{"compound": "CsCu3S2", "space_group": "P-3m1", "system": "ε_[1-100] = -1.5%, uniaxial", "method": "WC", "direction-averaged hole mass mh (harmonic mean) [m_0]": 0.708}
{"compound": "YCrO3", "space_group": "Pnma", "method": "r²SCAN", "remark": "not the ground state", "direction-averaged hole mass mh (harmonic mean) [m_0]": 2.640, "maximum site-projected spin moment [Bohr magnetons]": 2.824, "observed": "ordered moment 2.45 μB (for Cr, at 12 K, by neutron diffraction, on a powder)"}
{"compound": "tungsten diselenide (WSe2)", "system": "isolated sheet, at the lattice parameters of WS2", "method": "GGA-PBEsol", "direction-averaged hole mass mh (harmonic mean) [m_0]": 0.515}
{"compound": "Sr2BiTaO6", "space_group": "Pmm2", "system": "on the lattice of Ca2BiTaO6", "method": "DFT-LDA", "remark": "doubtful", "direction-averaged hole mass mh (harmonic mean) [m_0]": 1.139}
{"compound": "hexagonal cadmium sulfide", "method": "GGA-PBE", "direction-averaged hole mass mh (harmonic mean) [m_0]": 0.334, "observed": "hole mass 0.8 m_e (300 K)"}
{"compound": "LaAlO3", "space_group": "P3m1", "method": "GGA-PBEsol", "remark": "doubtful", "direction-averaged hole mass mh (harmonic mean) [m_0]": 1.176}
{"compound": "AlGa4P5", "space_group": "Imm2", "system": "-3.6% isotropic strain within the (001) plane", "method": "GLLB-SC", "direction-averaged hole mass mh (harmonic mean) [m_0]": 0.270}
{"compound": "Al2O6SrZr", "space_group": "Imm2", "system": "under 6 GPa", "method": "GGA-PBEsol", "remark": "doubtful", "direction-averaged hole mass mh (harmonic mean) [m_0]": 1.315}